{"compound": "bcc Mo", "system": "+2.4% [001] uniaxial strain", "lab value": "unstrained Mo (Im-3m): volume 15.59 Å³/atom (diffraction)", "method": "AM05", "V/N [Å³/atom]": 15.5}